DFT results

| formula | symmetry | method | mean atomic volume [Å3/atom] | lab value |
|---|---|---|---|---|
| orthorhombic KCdAuSe$_{2}$ | Cmme, No. 67 | r2SCAN+rVV10 | 27.4 | - |
| alpha-strontium metatantalate | - | r2SCAN | 13.2 | volume 13.12 Å³/atom (diffraction) |